Calculated properties

Task: estimate the r2SCAN result for BiMg₂O₄ (space group No. 227).
Answer: volume 12 Å³/atom

Q: What does HSE06 give for AlGeO₃ (space group No. 12)?
A: The volume is 11 Å³/atom.

Q: What does r2SCAN give for SrScO(BO3) (space group Pnma)?
A: The volume is 13 Å³/atom.

Task: estimate the r2SCAN result for Ti₂ReSi₆ (space group No. 21).
Answer: volume 13 Å³/atom

Q: What does r2SCAN give for BaNb₂O₆ (space group No. 99)?
A: The volume is 15 Å³/atom.
When BaNb2O6 (P21/c) is measured, the volume is 13.86 Å³/atom (diffraction).

Q: What does r2SCAN+U give for Ba₂CuTeO₆ (space group No. 36)?
A: The volume is 14 Å³/atom.
As measured, Ba2CuTeO6 (I4/m) has a volume of 13.50 Å³/atom (diffraction).

Q: What does HSE06 give for Ir₂SiS₃ (space group No. 4)?
A: The volume is 15 Å³/atom.

Task: estimate the r2SCAN+rVV10 result for Be₃TeSe₂ (space group No. 9).
Answer: volume 19 Å³/atom

Q: What does r2SCAN+rVV10 give for BeSiS3 (space group C2221)?
A: The volume is 18 Å³/atom.

Q: What does r2SCAN give for Os₄Al₇Ge (space group No. 99)?
A: The volume is 14 Å³/atom.

Task: estimate the r2SCAN result for ordered In₁.₅Al₀.₅S₃ (space group No. 146).
Answer: volume 21 Å³/atom

Task: estimate the r2SCAN+rVV10 result for InSbS3 (space group Pnma).
Answer: volume 24 Å³/atom